Task: estimate the PBE+D3(BJ) result for Sn incorporated on the P sublattice (Sn_{P}) in Ca1 Cd2 P2 (P-3m1) (1 out of 12).
Answer: calculated largest energy gap near the Fermi level 0.560 eV and calculated occupied-unoccupied gap 0.000 eV
When undoped Ca1 Cd2 P2 (P-3m1) is measured, the band gap is 1.58 eV (powder, photoluminescence).

Q: What does r2SCAN give for SiGe3N4O2 (P1)?
A: The calculated largest energy gap near the Fermi level is 3.698 eV and the calculated occupied-unoccupied gap is 3.698 eV.

Q: What does HSE06 give for Al1 As5 Ga3 In1 (Cm)?
A: The calculated largest energy gap near the Fermi level is 0.819 eV and the calculated occupied-unoccupied gap is 0.819 eV.

Q: What does r2SCAN give for NaCl-type calcium selenide?
A: The calculated largest energy gap near the Fermi level is 2.527 eV and the calculated occupied-unoccupied gap is 2.527 eV.
In the lab, it shows a band gap of 3.85 eV.

Task: estimate the LDA+U result for a sheet of CrSiTe3.
Answer: calculated largest energy gap near the Fermi level 0.462 eV and calculated occupied-unoccupied gap 0.462 eV

Task: estimate the PBE0@PBE result for a neutral vacant Ga site (Va_{Ga}) (site 2 of 5) in Al1 Ga5 N6 (Cm) (36-atom supercell).
Answer: calculated largest energy gap near the Fermi level 1.569 eV, calculated occupied-unoccupied gap 1.109 eV, total spin magnetic moment of the cell 3 μ_B and maximum local spin moment 0.226 μ_B

Task: estimate the PBEsol result for Ge incorporated on the Sc sublattice (Ge_{Sc}) in Al1 Ga2 N4 Sc1 (P-42m) (1 out of 4).
Answer: calculated largest energy gap near the Fermi level 2.435 eV and calculated occupied-unoccupied gap 0.000 eV

Task: estimate the HSE06 result for La incorporated on the Fe sublattice (La_{Fe}) in rhombohedral bismuth ferrite (R3c) (1 out of 6).
Answer: calculated largest energy gap near the Fermi level 2.540 eV, calculated occupied-unoccupied gap 2.540 eV, total spin magnetic moment of the cell 5 μ_B and maximum local spin moment 4.166 μ_B

Task: estimate the HSE06@PBE result for a neutral vacant O site (Va_{O}) in Li8PbO6 (octalithium plumbate) (R-3) (30-atom supercell).
Answer: calculated largest energy gap near the Fermi level 2.575 eV and calculated occupied-unoccupied gap 2.575 eV

Task: estimate the PBE0 result for 2H-molybdenum diselenide (P63/mmc).
Answer: calculated largest energy gap near the Fermi level 1.945 eV and calculated occupied-unoccupied gap 1.945 eV
Measurements on it find a band gap of 1.08 eV (2H, 300 K, photocurrent spectroscopy).

Task: estimate the mBJ result for substitutional Sb (Sb_{Si}) in Si (silicon) (I41/amd) (biaxial ε_∥ = -0.8% on (001), doping level 1/32).
Answer: calculated largest energy gap near the Fermi level 1.032 eV and calculated occupied-unoccupied gap 0.000 eV
In the lab, undoped Si (Fd-3m) shows a band gap of 1.12 eV (298 K).

Q: What does PBEsol give for a neutral C vacancy (next to 1 Ge, 1 Si and 2 Sn) in SnGeSi2C4 (Pm) (32-atom cell)?
A: The calculated largest energy gap near the Fermi level is 0.767 eV and the calculated occupied-unoccupied gap is 0.000 eV.

Q: What does HSE06@PBE give for a neutral vacant O site (Va_{O}) (next to 2 Si and 1 Sn) in ordered Sn0.25Si0.75O2 (C2/m) (48-atom supercell)?
A: The calculated largest energy gap near the Fermi level is 4.583 eV and the calculated occupied-unoccupied gap is 4.583 eV.

Task: estimate the PBE0 result for a neutral vacant In site (Va_{In}) in rh-indium oxide (30-atom supercell).
Answer: calculated largest energy gap near the Fermi level 1.229 eV, calculated occupied-unoccupied gap 0.000 eV, total spin magnetic moment of the cell 3 μ_B and maximum local spin moment 0.567 μ_B
Measurements on undoped In2O3 (corundum type, R-3c) find a band gap of 3.0 eV (approximate).

Q: What does revPBE give for a neutral vacant S site (Va_{S}) (site 1 of 4) in ordered Mg0.25Zn0.75S (P3m1) (32-atom supercell)?
A: The calculated largest energy gap near the Fermi level is 1.970 eV and the calculated occupied-unoccupied gap is 1.970 eV.
When Mg0.25Zn0.75S (alloy, P63mc) is measured, the band gap is 3.95 eV (film, 300 K, optical transmission).

Task: estimate the r2SCAN result for Cd3Hg2S4Se (R3m).
Answer: calculated largest energy gap near the Fermi level 0.435 eV and calculated occupied-unoccupied gap 0.435 eV

Q: What does mBJ give for ScIn3O6 (R3)?
A: The calculated largest energy gap near the Fermi level is 4.038 eV and the calculated occupied-unoccupied gap is 4.038 eV.

Q: What does PBE+D4 give for a neutral Cu interstitial (Cu_{i}) in Au1 Cs1 Se1 (Cmcm) (24-atom supercell)?
A: The calculated largest energy gap near the Fermi level is 1.499 eV and the calculated occupied-unoccupied gap is 0.000 eV.

Task: estimate the HSE06+D3(BJ)-ATM result for a neutral vacant Zn site (Va_{Zn}) (site 1 of 3) in ordered Mg0.5Zn0.5O (P3m1) (48-atom supercell).
Answer: calculated largest energy gap near the Fermi level 3.723 eV, calculated occupied-unoccupied gap 0.000 eV, total spin magnetic moment of the cell 2 μ_B and maximum local spin moment 0.223 μ_B
Experiment gives Mg0.5Zn0.5O (alloy) a band gap of 4.5 eV (film, metastable solid solution).

Q: What does LDA give for Ga incorporated on the Zn sublattice (Ga_{Zn}) in ordered Mg0.6Zn0.4O (C2/m) (1 out of 6)?
A: The calculated largest energy gap near the Fermi level is 2.545 eV and the calculated occupied-unoccupied gap is 0.000 eV.

Q: What does r2SCAN give for Se incorporated on the P sublattice (Se_{P}) in As2 Ga3 P1 (P3m1) (1 out of 4)?
A: The calculated largest energy gap near the Fermi level is 0.706 eV and the calculated occupied-unoccupied gap is 0.000 eV.

Q: What does PBE+D3(BJ) give for Al1 Ga2 N3 (P3m1)?
A: The calculated largest energy gap near the Fermi level is 2.287 eV and the calculated occupied-unoccupied gap is 2.287 eV.
Experiment gives Al1 Ga2 N3 (alloy, P63mc) a band gap of 4.09 eV (film, photoluminescence peak).

Q: What does PBEsol give for LiCuIn2Te4 (I-4) (under +2% of biaxial strain in the (001) plane)?
A: The calculated largest energy gap near the Fermi level is 0.537 eV and the calculated occupied-unoccupied gap is 0.537 eV.

Q: What does PBE give for neutral S on the Se site (S_{Se}) in ordered ZnS0.5Se0.5 (P-4m2) (32-atom supercell)?
A: The calculated largest energy gap near the Fermi level is 1.495 eV and the calculated occupied-unoccupied gap is 1.495 eV.